Simulation summary

* Zn3SnMg2S3Se3 (space group P31m), (10-10) surface plane, thickness t = 12.1 Å: HSE06@PBE theoretical smallest direct gap 2.163 eV
* beta-GaAlO3 (space group C2/m), (001) surface, 5.6 Å film: PBE+D4 theoretical smallest direct gap 1.961 eV [measured: GaAlO3 (alloy, R-3c): band gap = 6.45 eV (film, XPS energy-loss onset)]
* scheelite ZrGeO4: HSE06@PBE theoretical smallest direct gap 6.004 eV
* Ga3AlN2P2 (space group Cm), (010) surface, 8.8 Å film: r2SCAN+D3(BJ) theoretical smallest direct gap 1.868 eV
* ordered In0.5Ga0.5Sb (space group Pmn21), (100) surface plane, thickness t = 6.7 Å: PBEsol theoretical smallest direct gap 0.288 eV [measured: bulk In0.5Ga0.5Sb (alloy, F-43m): band gap = 0.34 eV]
* ordered AlSe0.5S0.5 (space group P63mc), two-dimensional structure, 1-layer slab: HSE06@PBE theoretical smallest direct gap 3.478 eV
* AlGaInAs3 (space group P3m1), (11-20) surface plane, thickness t = 4.2 Å: revPBE+D3(BJ) theoretical smallest direct gap 1.844 eV
* 4H-ZnS, (11-20) surface plane, thickness t = 7.7 Å: PBE theoretical smallest direct gap 2.571 eV [measured: bulk ZnS (4H, P63mc): band gap = 3.85 eV]
* Ti2LaKO6 (space group I-42m): PBE theoretical smallest direct gap 1.915 eV
* Te2As2S (space group C2/m): HSE06@PBE theoretical smallest direct gap 0.734 eV
* SnSi2 (space group I41/amd): PBE0 theoretical smallest direct gap 1.317 eV
* In5PAs4 (space group R3m), (11-20) surface, 8.6 Å film: r2SCAN theoretical smallest direct gap 1.241 eV